Calculated properties

## L13 Pt3Cu, neutral Cu_{Pt} (next to 2 Cu and 10 Pt), 32-atom supercell
r2SCAN meta-GGA results
N(E) within ~0.4 eV of EF: 0.871 states/eV per atom

## Nb6Mo5Al (Immm), (001) surface, 20.3 Å film
DFT (PBEsol) results
N(E) within ~0.2 eV of EF: 0.788 states/eV per atom

## In7GaTe2Se6 (Pm), neutral Se vacancy (site 3 of 6), 32-atom cell, from the pure elements
MACE-MPA-0+D3(BJ) (machine-learned potential) results
E_f: 2.49 eV

## AlNbO4 (P21212)
SCAN results
calculated minimum vertical band gap: 3.118 eV

## Hf2Ti3Rh (R-3m), neutral V_{Hf}, 24-atom supercell
r2SCAN meta-GGA results
N(E) within ~0.4 eV of EF: 1.244 states/eV per atom

## Ba2CaWO6 (C2/m), (010) surface, 5.9 Å film
WC results
calculated minimum vertical band gap: 3.194 eV
experimental value: bulk Ba2CaWO6 (I4/m): band gap 3.6 eV (powder, diffuse reflectance)

## WMoS3Se (P2/m), sheet, 1 layer
LAK results
hole effective mass (harmonic mean over directions): 0.487 m_e

## Nb8Cu (Fmmm)
r2SCAN meta-GGA results
unit-cell parameter a: 4.583 Å
lattice parameter b: 9.943 Å
c-axis lattice parameter: 13.74 Å
ρ: 8.558 g/cm³
mean distance to the closest neighbouring atom: 2.774 Å
mean interatomic distance between copper and its 8 nearest neighbouring atoms: 2.794 Å